{"compound": "orthorhombic CoNiGeSi", "space_group": "Pmm2, #25", "system": "under biaxial strain of -2.4% in the (010) plane", "method": "AM05", "mean atomic volume [A^3/atom]": 11.5}
{"compound": "monoclinic Hf2ZrNbN4", "space_group": "P2/m, #10", "system": "under biaxial strain of +1.2% in the (001) plane", "method": "SevenNet-0 (machine-learned potential)", "mean atomic volume [A^3/atom]": 11.8}
{"compound": "hexagonal Mn3Ni3SbP2", "space_group": "P-6, #174", "system": "under biaxial strain of +2.4% in the (0001) plane", "method": "MACE-MPA-0 (machine-learned potential)", "mean atomic volume [A^3/atom]": 13.1}
{"compound": "rhombohedral LuMnNi4In2", "space_group": "R-3m, #166", "system": "under biaxial strain of +0.8% in the (0001) plane", "method": "PBE", "mean atomic volume [A^3/atom]": 15.4}
{"compound": "tetragonal TiNbC2", "space_group": "P4/mmm, #123", "system": "under 3 GPa pressure", "method": "MACE-MPA-0 (machine-learned potential)", "mean atomic volume [A^3/atom]": 10.7}
{"compound": "monoclinic MgCo3O4", "space_group": "Pm, #6", "method": "rigid-ion Morse (force field)", "mean atomic volume [A^3/atom]": 12.0}
{"compound": "tetragonal AlZrCN", "space_group": "P4/mmm, #123", "system": "under biaxial strain of +0.75% in the (001) plane", "method": "PET-OMAD-S (machine-learned potential)", "mean atomic volume [A^3/atom]": 11.2}
{"compound": "monoclinic PdNi3Ge4", "space_group": "Pm, #6", "system": "ε_[001] = -1.5%, uniaxial", "method": "SevenNet-0 (machine-learned potential)", "mean atomic volume [A^3/atom]": 14.3}
{"compound": "tetragonal Sr2ZrTiO6", "space_group": "I4/m, #87", "system": "ε_[110] = -0.75%, uniaxial", "method": "rigid-ion Morse (force field)", "mean atomic volume [A^3/atom]": 13.1}
{"compound": "tetragonal Ca2CuO2Cl2", "space_group": "I4/mmm, #139", "system": "under biaxial strain of +1.2% in the (001) plane", "method": "PBEsol", "mean atomic volume [A^3/atom]": 15.8, "experimental value": "unstrained Ca2CuO2Cl2 (I4/mmm): volume 15.99 Å³/atom (diffraction)"}
{"compound": "hexagonal LaPt3B", "space_group": "P6/mmm, #191", "system": "under biaxial strain of -1.6% in the (0001) plane", "method": "PBEsol", "mean atomic volume [A^3/atom]": 16.6}
{"compound": "TaTiSi4", "space_group": "F222", "system": "at 2.5 GPa", "method": "PBE", "mean atomic volume [A^3/atom]": 14.2}
{"compound": "trigonal TaWS3Se", "space_group": "P3m1, #156", "method": "rev-vdW-DF2", "mean atomic volume [A^3/atom]": 19.3}
{"compound": "CsRbTiCl6", "space_group": "F-43m", "method": "SevenNet-0 (machine-learned potential)", "mean atomic volume [A^3/atom]": 31.5}
{"compound": "rhombohedral MgZn2O3", "space_group": "R3, #146", "system": "under 5 GPa pressure", "method": "revTPSS", "mean atomic volume [A^3/atom]": 11.6}
{"compound": "monoclinic Ce3ZrO8", "space_group": "C2/m, #12", "system": "under biaxial strain of +1.5% in the (100) plane", "method": "PET-OMat-S (machine-learned potential)", "mean atomic volume [A^3/atom]": 13.1}